Calculated properties

formula	space group	case	experimental value	method	remark	result
4H-Ge	-	+2.4% biaxial strain in the (0001) plane	unstrained Ge (Fd-3m): volume = 22.64 Å³/atom (298 K, diffraction)	TPSS	-	volume per atom 25 Å³/atom
Mg5S4Se	R3m	-	-	PET-MAD-S 1.6 (machine-learned potential)	-	volume per atom 23 Å³/atom
InGaAsP	Pmn21, No. 31	-	-	PET-OMat-S (machine-learned potential)	without LO-TO splitting	highest-frequency Γ mode without LO–TO splitting 334 cm-1
HfCrO2	P321	-	-	CHGNet 0.3.0 (machine-learned potential)	without LO-TO splitting	highest-frequency Γ mode without LO–TO splitting 539 cm-1
Al3AsSb2	P3m1	-	-	DFT (PBE)	-	volume per atom 28 Å³/atom
potassium lanthanum ruthenium oxide KLaRu2O6	Imm2, No. 44	-	-	hybrid DFT (HSE06)	doubtful: a missing or small moment may come from starting with too little spin, or none	maximum spin magnetic moment on a single atom 0.003 μB
GeSb2Te4	-	sheet, +2% uniaxial strain along a shortest lattice vector	-	hybrid DFT (HSE06)	-	calculated E_g (direct) 0.620 eV
LaAg3Si2	P6/mmm	-	-	DFT (PBE)	-	K_0 86 GPa
HfSeTe	P-6m2	-	-	r2SCAN+rVV10	-	N(E) within ~0.2 eV of E_F 0.236 states/eV per atom
InB2AlN4	P3m1	-	-	PW91	-	E_f -0.5 eV per atom
zirconium tungsten titanium silicide ZrW2TiSi4	Pm, No. 6	+3% shear strain between [010] and [001]	-	MACE-MPA-0 (machine-learned potential)	doubtful: it relaxed to a cell whose proportions differ from the given one's by over 8%	strain energy E_s 4.258 meV per atom; τ 3.054 GPa
Li2TiO3	Immm	-	Li2TiO3 (C2/c): volume = 8.86 Å³/atom (diffraction)	PET-MAD-S 1.6 (machine-learned potential)	-	volume per atom 9 Å³/atom
SiGe	R-3m	+2% uniaxial strain along [11-20]	-	Tersoff (force field)	-	volume per atom 22 Å³/atom
strontium calcium fluoride SrCaF4	R-3m, No. 166	-	-	DFT (PBEsol)	-	static dielectric constant 8
Ge3Si3N8	Pm	+0.75% biaxial strain in the (001) plane	-	HSE06@PBE	-	calculated E_g (direct) 4.896 eV
scandium indium nitride ScInN2	P3m1, No. 156	-	-	WC	-	calculated E_g (direct) 1.305 eV